Computed values

Formula  Space group  Case  Theory  Result  lab value
spinel Cr2CoO4  Fd-3m  -  DFT-PBEsol  volume 10.2 Å³/atom  volume = 10.34 Å³/atom (diffraction)
rhombohedral Ni2CoTeO6  R3  -  PET-OMat-S (machine-learned potential)  shear modulus (Hill average) 71.02 GPa; Young's modulus (Hill average) 184.6 GPa; elastic constant C11 275.5 GPa; elastic constant C12 117.2 GPa; elastic constant C13 95.60 GPa; elastic constant C33 227.5 GPa  -
B1 LiBr  -  external pressure of 0.5 GPa  DFT-r2SCAN  volume 20.0 Å³/atom  LiBr (Fm-3m) at ambient pressure: volume = 20.81 Å³/atom (diffraction)
rhombohedral Ti2BiLiO6  R3  (0001) biaxial strain, ε = +3%  DFT-PBEsol  volume 11.8 Å³/atom  -